{"formula": "Zr3VC2N2", "sg": "P-6m2", "xc": "PET-OMAD-S (machine-learned potential)", "shear modulus (VRH average) [GPa]": 142.5, "Hill Young's modulus EH [GPa]": 357.3, "single-crystal elastic constant C11 [GPa]": 433.5, "single-crystal elastic constant C12 [GPa]": 127.1, "single-crystal elastic constant C13 [GPa]": 163.3, "single-crystal elastic constant C33 [GPa]": 401.5}
{"formula": "LiThNS", "sg": "R-3m", "xc": "PBEsol", "static relative permittivity": 16.4}
{"formula": "TiSn3S6Te2", "sg": "P3m1", "case": "-4.5% uniaxial strain along [11-20]", "xc": "r2SCAN+D3(BJ)", "mean transverse normal strain [%]": 1.185}
{"formula": "NbW3O8", "sg": "R3m", "xc": "r2SCAN+D3(BJ)", "crystal density [g/cm3]": 9.224, "average nearest-neighbor distance [angstrom]": 2.028, "a-axis length [angstrom]": 5.706, "lattice constant c [angstrom]": 14.80, "average distance d_avg from Nb to the 6 nearest atoms [angstrom]": 2.073, "average distance d_avg from W to the 6 nearest atoms [angstrom]": 2.028}
{"formula": "Zn2In2O5", "sg": "R3m", "xc": "MACE-MPA-0 (machine-learned potential)", "bulk modulus B [GPa]": 134}
{"formula": "Al4TeSeS2", "sg": "R3m", "case": "at 2 GPa", "xc": "HSE06+D3(BJ)", "remark": "without LO-TO splitting", "highest phonon wavenumber at q = 0 (without LO–TO splitting) [cm-1]": 498}
{"formula": "CaScTaCu2", "sg": "I-4m2", "xc": "PBEsol", "bulk modulus B [GPa]": 83}
{"formula": "Y2Cu3In", "sg": "Cm", "xc": "r2SCAN", "crystal density [g/cm3]": 6.865, "average nearest-neighbor distance [angstrom]": 2.647, "a-axis length [angstrom]": 9.746, "lattice parameter b [angstrom]": 4.379, "lattice constant c [angstrom]": 6.976, "∠(a, c) of the conventional cell [degrees]": 128.3}
{"formula": "CsAgPbF6", "sg": "P312", "case": "on the lattice of CsNaPbF6", "xc": "CAM-B3LYP", "calculated Eg^dir [eV]": 6.049}
{"formula": "In2O3 (indium(III) oxide)", "sg": "Pbcn", "xc": "HSE06", "mean atomic volume [Å³/atom]": 12.3, "observed": "In2O3 (R-3c): volume 12.61 Å³/atom (diffraction)"}
{"formula": "Cd2Be4S3Se3", "sg": "P3m1", "xc": "r2SCAN", "orientationally averaged effective hole mass (harmonic average) [m_e]": 0.669}
{"formula": "MgAuP", "sg": "P4/nmm", "xc": "LDA", "mean atomic volume [Å³/atom]": 17.4}
{"formula": "Sr2PdH4", "sg": "I4/mmm", "xc": "HSE06", "calculated bandgap [eV]": 1.40}
{"formula": "V5Al", "sg": "Cmmm", "xc": "PBEsol+DMFT", "largest long-lived d-shell local moment in the paramagnetic state [Bohr magnetons]": 0.418, "maximum equal-time d-shell moment [Bohr magnetons]": 1.958, "mass enhancement m*/m": 1.336}
{"formula": "MnRh2Al3", "sg": "P4/mmm", "case": "+3% biaxial strain in the (110) plane, other dimensions held", "xc": "MACE-MPA-0 (machine-learned potential)", "remark": "without LO-TO splitting", "highest phonon wavenumber at q = 0 (without LO–TO splitting) [cm-1]": 312}
{"formula": "NbSiP", "sg": "P4/nmm", "xc": "MS1", "formation energy per atom [eV per atom]": -0.59}
{"formula": "CaIn4Zn2", "sg": "I4/mmm", "xc": "HISS", "calculated bandgap [eV]": 0.00}
{"formula": "VMnIrNi", "sg": "Pmmm", "xc": "optB88-vdW", "remark": "doubtful: it includes the strain energy of another functional's geometry", "formation energy per atom [eV per atom]": -0.32}
{"formula": "Ti3CuAl2", "sg": "P4/mmm", "xc": "PBEsol", "DOS within ~0.2 eV of EF [states/eV per atom]": 0.820, "shear modulus (VRH average) [GPa]": 66.71, "Hill Young's modulus EH [GPa]": 170.4, "single-crystal elastic constant C11 [GPa]": 194.2, "single-crystal elastic constant C12 [GPa]": 79.89, "single-crystal elastic constant C13 [GPa]": 107.0}
{"formula": "HfPdAl2", "sg": "P4/mmm", "xc": "SCAN", "DOS within ~0.2 eV of EF [states/eV per atom]": 0.396, "mean carrier speed at the Fermi energy [10⁵ m/s]": 6.427}
{"formula": "rock-salt MgSe", "sg": "Fm-3m", "case": "at 3 GPa", "xc": "PBEsol", "remark": "without LO-TO splitting", "highest phonon wavenumber at q = 0 (without LO–TO splitting) [cm-1]": 214}
{"formula": "InGaAlVAs4", "sg": "Pm", "case": "+2.4% uniaxial strain along [100], other dimensions held", "xc": "PBEsol", "largest single-site spin moment (m_max) [Bohr magnetons]": 1.793, "total energy per atom referenced to zero strain [meV atom⁻¹]": 4.085, "uniaxial stress (+ tensile, − compressive) [GPa]": 2.284}
{"formula": "NiInAs", "sg": "P4/nmm", "xc": "SevenNet-l3i5 (machine-learned potential)", "mean atomic volume [Å³/atom]": 18.2}
{"formula": "RhGeO4", "sg": "Cmmm", "case": "+2% uniaxial strain along [010]", "xc": "PBEsol+DMFT", "largest long-lived d-shell local moment in the paramagnetic state [Bohr magnetons]": 0.405, "maximum equal-time d-shell moment [Bohr magnetons]": 1.359, "mass enhancement m*/m": 1.541}
{"formula": "Bi2O2Se (bismuth oxyselenide)", "sg": "Immm", "xc": "LDA", "orientationally averaged effective hole mass (harmonic average) [m_e]": 0.730, "observed": "Bi2O2Se (I4/mmm): hole mass 0.3 m_e (single crystal, transverse, ARPES)"}
{"formula": "Cd3Se2Te", "sg": "Imm2", "xc": "PBEsol", "frequency of the lowest Γ-point optical mode (negative values denote imaginary frequencies) [cm-1]": 35.59}
{"formula": "Zr2SnS6", "sg": "C2/m", "xc": "r2SCAN+rVV10", "formation energy per atom [eV per atom]": -1.41}
{"formula": "CoNi3Ga4Ge4", "sg": "I-42m", "case": "-1.2% uniaxial strain along [110]", "xc": "PBEsol", "DOS within ~0.4 eV of EF [states/eV per atom]": 0.488, "total energy per atom referenced to zero strain [meV atom⁻¹]": 1.022, "uniaxial stress (+ tensile, − compressive) [GPa]": -1.876}
{"formula": "K2NaIrH6", "sg": "Fm-3m", "case": "+0.8% biaxial strain in the (110) plane", "xc": "OFR2", "calculated Eg^dir [eV]": 2.651}
{"formula": "Ti3GaAl2", "sg": "Cmmm", "xc": "r2SCAN+SOC", "calculated bandgap [eV]": 0.00}
{"formula": "Mg2ScAg", "sg": "F-43m", "xc": "MACE-MPA-0 (machine-learned potential)", "frequency of the lowest Γ-point optical mode (negative values denote imaginary frequencies) [cm-1]": 100.4}
{"formula": "ordered Sn0.6Si0.3Ge0.1", "sg": "R3m", "xc": "vdW-DF2", "mean atomic volume [Å³/atom]": 32.7}